DFT results

Calculations on ZnCdSb2P2 (space group Pm) (superlattice, 1/1 stacking) with PET-OMat-S (machine-learned potential) yield a volume of 23 Å³/atom.
With GGA-PBEsol, we obtain for Fe2PtPdSiGe (space group P4mm) (superlattice, 2/2 stacking) a volume of 13 Å³/atom.
With r²SCAN, we obtain for Ca6SnGeO2 (space group P4/mmm) (superlattice, 1/1 stacking) a volume of 22 Å³/atom.
Calculations on tetragonal zircon BiVO4 (space group I4_1/amd) with GGA-PBEsol yield a volume of 14 Å³/atom. As measured, it has a volume of 14.63 Å³/atom (diffraction).